Simulation summary

Crystal  Space group  Case  Theory  Remark  Result  observed
L21 GaZrCo2  -  -  PBEsol  -  density of states within about 0.4 eV of the Fermi level 0.601 states/eV per atom; spin polarisation near the Fermi level 32.84 %; largest spin moment on one atom 0.559 μB  -
HfZrO4 (hafnium zirconate)  P-4m2, no. 115  neutral Zr monovacancy (V_{Zr}), 24-atom host supercell, chemical potentials taken from the elemental phases  PBE  doubtful: it includes the strain energy of another functional's geometry  formation energy 15.83 eV  -
YTe3 (yttrium tritelluride)  Cmcm, no. 63  sheet, 2-layer  PBE+D3(BJ)  -  work function 4.73 eV  -
Pd2Co3Fe  P3m1, no. 156  -  PET-OMat-S (machine-learned potential)  -  bulk modulus 157 GPa  -
AgAuLa2Sb4  P-4m2, no. 115  In replacing Ag (In_{Ag}), substituted fraction x = 1/4  r2SCAN  doubtful  density of states within about 0.4 eV of the Fermi level 0.212 states/eV per atom  -
Ga2InPt3La3  Amm2, no. 38  -  r2SCAN  -  volume 22.5 Å³ per atom  -
Ti2TaSe6  C2/m, no. 12  sheet, 2-layer  r²SCAN+SOC  -  work function 5.14 eV  -
Pt5Ba  P6/mmm, no. 191  -  PBE  doubtful: the average over energy may be far from the value at the Fermi level itself, and can even change the other way  density of states within about 0.4 eV of the Fermi level 0.742 states/eV per atom  -
HfSiN2O  P21, no. 4  Ga replacing Si (Ga_{Si}), substituted fraction x = 1/6  PBE  -  substitution energy 4.04 eV  -
Cu3Ni  Cmmm, no. 65  neutral Cu-on-Ni antisite defect (Cu_{Ni}), supercell size: 32 atoms, chemical potential limit: Cu-rich  PBEsol  -  formation energy -0.02 eV  -
stishovite (silicon dioxide)  -  (100) face, 6.3 Å thick film  HSEsol  -  calculated band gap 6.36 eV  bulk SiO2 (P42/mnm): optical gap = 8.75 eV (single crystal, 290 K, optical absorption threshold)
AgSbI4  P3m1, no. 156  Bi replacing Sb (Bi_{Sb}), substituted fraction x = 1/4  PBE+D3(BJ)  doubtful: the average over energy may be far from the value at the Fermi level itself, and can even change the other way  density of states within about 0.4 eV of the Fermi level 0.436 states/eV per atom  -
Ca6PBiCl6  P4/mmm  neutral Cl vacancy (site 2 of 3), 28-atom cell, from the pure elements  PBE+D3(BJ)  doubtful: it includes the strain energy of another functional's geometry  formation energy 4.90 eV  -
A15 triniobium germanide  -  neutral Ge monovacancy (V_{Ge}), supercell size: 32 atoms, chemical potential limit: Nb-rich  LDA  -  formation energy 3.32 eV  -
Ag2CuSn  Pmn21  (100) surface, 4.6 Å film  PBEsol  -  work function 4.45 eV  -
Sc2YN3  C2/c, no. 15  C replacing N (C_{N}) (site 2 of 2), 5.56% C doping  r2SCAN  -  lattice constant a 5.702 Å; lattice constant b 9.903 Å; lattice constant c 5.688 Å; mean distance from the doped site to its 6 nearest neighbours 2.353 Å; change in volume per atom 0.612 %  -
Sr4BaO5(010) surface  Immm, no. 71  5.2 Å thick film  PBE  -  calculated smallest direct gap 2.188 eV  -
WNbSe2Te2  P3m1, no. 156  neutral Se monovacancy (V_{Se}) (next to 3 Nb), 24-atom host supercell  PBE  -  density of states within about 0.4 eV of the Fermi level 0.278 states/eV per atom  -
GaInN2  P3m1, no. 156  Mg replacing Ga (Mg_{Ga}), substituted fraction x = 1/9  PBE  -  lattice constant a 3.402 Å; lattice constant c 5.575 Å; mean distance from the doped site to its 4 nearest neighbours 2.125 Å; change in volume per atom 0.475 %  -
PdCo  P4/mmm, no. 123  -  PBEsol  -  resistivity times mean free path, ρλ (mean over directions) 6.243 10⁻¹⁶ Ω m²; resistivity times mean free path, ρλ (in the basal plane) 6.275 10⁻¹⁶ Ω m²; resistivity times mean free path, ρλ (along c) 6.181 10⁻¹⁶ Ω m²; energy of mixing from Pd and Co in the Fm-3m structure 74.90 meV/atom  -
monoclinic AlGaO3(100) surface  -  5.8 Å thick film  HSE06@PBE  -  ionization energy 8.09 eV  -
1T-PtSSe  -  sheet, 5-layer  rev-vdW-DF2  doubtful  density of states within about 0.2 eV of the Fermi level 0.158 states/eV per atom  -
Ti8C5  R-3m, no. 166  -  PBE  -  lattice constant a 6.135 Å; lattice constant c 14.88 Å  a = 6.115, c = 14.9 Å (trigonal ordered)
SnGe  P3m1, no. 156  Pb replacing Ge (Pb_{Ge}) (site 1 of 3), substituted fraction x = 1/12  r²SCAN+rVV10  -  substitution energy 0.54 eV  -